Computed values

[vdW-DF3-opt1] AgGa2Zr in P4/mmm, #123: volume per atom = 17.3 Å^3/atom
[DFT-PBEsol] RhPdCuAl in F-43m: volume per atom = 13.1 Å^3/atom
[optB88-vdW] L11 PtCu in R-3m: volume per atom = 14.2 Å^3/atom
[DFT (r2SCAN)] S2Sc3Se2 in C2/m, #12, ε_biax = +2% in the (001) plane: volume per atom = 21.9 Å^3/atom
[DFT (r2SCAN)] Al3P2As in I-4m2, +0.5% biaxial strain in the (001) plane: volume per atom = 21.4 Å^3/atom
[HISS] Mn2Co3Ga in Cmmm (remark: doubtful: it relaxed to a cell whose proportions differ from the given one's by over 8%): volume per atom = 13.9 Å^3/atom
[PET-OMAD-S (machine-learned potential)] Al5As6In2Sb in R3m, #160: volume per atom = 25.1 Å^3/atom
[DFT (r2SCAN)] CN2O2Y2 in P-3m1, #164, ε_biax = -1.5% in the (0001) plane: volume per atom = 13.7 Å^3/atom
[hybrid DFT (HSE06)] BiIr2SbTi2 in P-4m2, #115: volume per atom = 19.6 Å^3/atom
[MACE-MPA-0 (machine-learned potential)] Cu2FeNi in I-4m2, #119: volume per atom = 11.7 Å^3/atom
[DFT (r2SCAN)] AgCo3NbNi in R3m, #160, ε_biax = +0.75% in the (0001) plane: volume per atom = 12.9 Å^3/atom
[r²SCAN+D3(BJ)-ATM] Al2As3In3Sb2 in R3m, #160: volume per atom = 28.4 Å^3/atom
[PET-MAD-S 1.6 (machine-learned potential)] L12 Al3Y in Pm-3m: volume per atom = 19.2 Å^3/atom
[PET-OMAD-S+D3(BJ) (machine-learned potential)] Ag3Te4V in P-43m, #215: volume per atom = 28.5 Å^3/atom
[DFT-PBEsol] As2K3MgRb in R3m, #160: volume per atom = 39.0 Å^3/atom
[DFT (r2SCAN)] MgS2 in Pa-3, #205: volume per atom = 18.9 Å^3/atom
[DFT (LDA)] CsCaSb in P4/nmm: volume per atom = 39.6 Å^3/atom
[PET-OMat-S (machine-learned potential)] tetragonal SiS2 in I-42d, -0.8% biaxial strain in the (001) plane: volume per atom = 23.1 Å^3/atom [expt.: unstrained SiS2 (I-42d): volume 21.34 Å³/atom (diffraction)]
[DFT-PBEsol] Cu2GaZr in P4/mmm, #123: volume per atom = 15.1 Å^3/atom
[DFT-PBEsol] MoSi2-type Au2Al in I4/mmm: volume per atom = 16.1 Å^3/atom
[DFT (r2SCAN)] barium cyanamide in R-3m, #166: volume per atom = 20.4 Å^3/atom
[r²SCAN-L] CuPt2 in P63/mmc, #194: volume per atom = 14.6 Å^3/atom
[MACE-MPA-0 (machine-learned potential)] CdMgSSe2Zn in Cc, #9, +1.5% [010] uniaxial strain: volume per atom = 25.7 Å^3/atom
[SevenNet-l3i5 (machine-learned potential)] GaPSr in P4/nmm, #129: volume per atom = 27.0 Å^3/atom